TlBiSeTe (R3m) by DFT-r2SCAN → electron band mass 0.12 mₑ
Y2ScGaN4 (yttrium scandium gallium nitride) (C2/m) by DFT-PBEsol → electron band mass 0.27 mₑ
Ga2SeS (C2/m) by DFT (LDA) → electron band mass 0.14 mₑ
Al4Sb2AsBi (I-42m) by mBJ → electron band mass 0.11 mₑ
InGaAl2O6 (indium gallium aluminum oxide) (Cm) by r²SCAN+D3(BJ) → electron band mass 0.32 mₑ
GaS (R-3m), sheet, 1 layer by PBE+D3(BJ) → electron band mass 0.22 mₑ
BiSbSe2Te (R-3m) by TPSS → electron band mass 0.12 mₑ
Bi2S3 (bismuth sulfide) (C2/m) by GLLB-SC → electron band mass 0.30 mₑ [experimental value: Bi2S3 (Pnma): electron mass = 0.76 m_e (polycrystal, 3.4e+19 carriers per cm³, 295 K)]
MgZnF4 (magnesium zinc fluoride) (I41md) by DFT (LDA) → electron band mass 0.48 mₑ
ScInGa4Al2N8 (I-4m2) by DFT-PBE → electron band mass 0.19 mₑ
Mg2SnSiO6 (R3) by DFT-PBEsol → electron band mass 0.38 mₑ
CdMgCl4 (cadmium magnesium chloride) (C2/m) by r²SCAN+D3(BJ)-ATM → electron band mass 0.47 mₑ
SnGeS2 (P21/m) by DFT (LDA) (remark: doubtful) → electron band mass 0.23 mₑ
Mo2Se3Te (Cm) by GLLB-SC (remark: doubtful) → electron band mass 0.52 mₑ
r-BN (R3m), sheet, 3 layers by non-SCC DFTB+LJ (tight binding) → electron band mass 0.54 mₑ
Al5P2As3 (I-4m2) by DFT-r2SCAN (remark: doubtful) → electron band mass 0.37 mₑ
Bi3SbS6 (Cm) by rev-vdW-DF2 → electron band mass 0.22 mₑ
SnGe2Si5 (Cm) by DFT-PBE (remark: doubtful: the gap is so narrow that the bands may be inverted) → electron band mass 0.20 mₑ
Sn4S6TeSe (R3m) by r²SCAN+rVV10 → electron band mass 0.37 mₑ
GeSiN2O (Cc) by DFT (LDA) → electron band mass 0.43 mₑ
Na4MgTe2Br2 (I4/mmm) by DFT (LDA) → electron band mass 0.34 mₑ
Li4Si2PN3 (Amm2) by DFT-r2SCAN → electron band mass 0.36 mₑ
Ga6P3SbAs2 (Pm) by DFT-r2SCAN → electron band mass 0.09 mₑ
RbKHgO2 (Cmcm) by DFT-PBEsol → electron band mass 0.79 mₑ
Na2K2HCl3 (I4/mmm) by RPBE → electron band mass 1.25 mₑ
AlInO3 (R3c) by DFT (LDA) → electron band mass 0.27 mₑ
2H-WSSe (P63mc) by DFT (LDA) → electron band mass 0.45 mₑ
Al2GaB3N3P3 (P31m) by DFT-PBE → electron band mass 0.28 mₑ
Sb2Se3 (Pnma), 2D slab, 1-layer by DFT (LDA) → electron band mass 0.14 mₑ
AlBCO (P3m1) by rev-vdW-DF2 → electron band mass 0.51 mₑ
Sn3GeSi4C8 (R3m) by DFT-PBEsol → electron band mass 0.32 mₑ
MoSeTe (P63mc), 2D slab, 2L by DFT-r2SCAN → electron band mass 0.58 mₑ